DFT (PBEsol) run on Au₂Sc (space group No. 139) finished: average volume per atom = 17.8 Å³ per atom
DFT (PBEsol) run on Sc₃YLu₂O₉ (space group No. 156) finished: average volume per atom = 11.8 Å³ per atom
Stillinger-Weber (force field) run on ordered Cd₀.₅Zn₀.₅S (space group No. 160) finished: average volume per atom = 22.2 Å³ per atom
Buckingham (force field) run on bronze-phase titanium dioxide, under biaxial strain of +1.6% in the (001) plane finished: average volume per atom = 12.2 Å³ per atom; vs experiment: unstrained TiO2 (P42/mnm): volume = 10.41 Å³/atom (diffraction)
PET-MAD-S 1.6 (machine-learned potential) run on CoNiSi2 (space group Pmn21), +2% biaxial strain in the (001) plane finished: average volume per atom = 11.9 Å³ per atom
DFT (PBE) run on Ti₃TaSi₂Ge₂ (space group No. 47) finished: average volume per atom = 15.8 Å³ per atom
DFT (PBE) run on HfVSi4 (space group Amm2) finished: average volume per atom = 14.9 Å³ per atom
SevenNet-l3i5 (machine-learned potential) run on lithium monosilicide (space group No. 227) finished: average volume per atom = 15.2 Å³ per atom; vs experiment: LiSi (I41/a): volume = 15.70 Å³/atom (293 K, diffraction)
DFT (LDA) run on NbSSe (space group P3m1) finished: average volume per atom = 19.6 Å³ per atom
PET-OMat-S (machine-learned potential) run on Ni₃Pt (space group No. 65) finished: average volume per atom = 12.2 Å³ per atom
CHGNet 0.3.0 (machine-learned potential) run on W2MoSi6 (space group C222), +1% uniaxial strain along [001] finished: average volume per atom = 13.6 Å³ per atom
SevenNet-l3i5 (machine-learned potential) run on Pb₂OF₅ (space group No. 12) finished: average volume per atom = 17.0 Å³ per atom